As measured, ZrNiSn (F-43m) has a volume of 19.04 Å³/atom (diffraction). With r2SCAN, we obtain for half-Heusler ZrNiSn a volume of 19 A^3/atom. Calculations on Ag2HgSnS4 [No. 121] with r²SCAN+rVV10 yield a volume of 24 A^3/atom.